Simulation summary

## zinc-blende InP (F-43m), (110) surface, 4.2 Å film
HSE06@PBE results
CBM depth below vacuum: 3.39 eV
expt.: electron affinity 4.4 eV ((110) face, derived from the photoelectric threshold)

## pyrite-type RuS2 (Pa-3), (001) surface, 5.6 Å film
r2SCAN meta-GGA results
CBM depth below vacuum: 4.03 eV

## BAlN₂ (P3m1, no. 156), (11-20) slab, 4.3-Å-thick slab
MS2 results
CBM depth below vacuum: 2.84 eV

## WMoSSe3 (Cm), sheet, 2 layers
HSE06 hybrid DFT results
remark: doubtful
CBM depth below vacuum: 4.05 eV